First-principles data

Q: What does SevenNet-l3i5 (machine-learned potential) give for hexagonal vanadium disilicide?
A: The volume is 13 Å³ per atom.
In the lab, it shows a volume of 12.82 Å³/atom (diffraction).